Calculated properties

crystal, symmetry, case, method, result, observed
rhombohedral Mg2SbI, R3m, -, HSE06@PBE, calculated smallest valence-to-conduction band gap at the same k-point 0.987 eV, -
trigonal ordered Sn0.5Si0.5C, P3m1, -, PET-OMAD-S (machine-learned potential), heat of formation 0.4 eV/atom, -
monoclinic RuZrGe2Si2, C2, -1% uniaxial strain along [010], DFT (PBEsol), calculated band gap 0.0 eV, -
cubic V3Si, -, -2% biaxial strain in the (001) plane, DFT (PBE), atomic volume 13 Å³ per atom, unstrained V3Si (Pm-3n): volume 13.15 Å³/atom (diffraction)
rhombohedral ordered Mg0.5Zn0.5O, R-3m, -, DFT (PBEsol), CBM effective mass 0.26 m0, -
Zr5S8Se2, P-3m1, on the lattice of Sn5S8Se2, DFT (PBEsol), calculated smallest valence-to-conduction band gap at the same k-point 0.955 eV, -
Pt4SnSe10, -, "2D form, +1% biaxial strain in its plane", DFT (PBEsol), E_strained − E_unstrained 2.176 meV/atom; avg. in-plane σ2D (tension > 0) 0.889 N/m, -
h-BN, -, +0.5% biaxial strain in the (0001) plane, r2SCAN+rVV10, strain perpendicular to the (0001) plane 0.097 %, -
ordered In0.5Ga0.5Te, -, 2D form, DFT (PBE), in-plane ⟨Y2D⟩ 44.80 N/m, -
rhombohedral ZrZnO3, R3c, -, rigid-ion Morse (force field), lowest zone-centre optic mode frequency (negative when imaginary) 120.5 cm-1, -
tetragonal ordered Sc0.5In0.5N, P4/mmm, -, optB88-vdW, calculated band gap 0.3 eV, -
monoclinic ordered TiSi0.5Ge0.5, P2/m, -3.6% uniaxial strain along [100], DFT (PBEsol), "mean density of states in a window of roughly ±0.2 eV centred on EF 0.538 states/eV per atom; E_strained − E_unstrained 10.81 meV/atom; uniaxial stress (+ tensile, − compressive) -6.447 GPa", -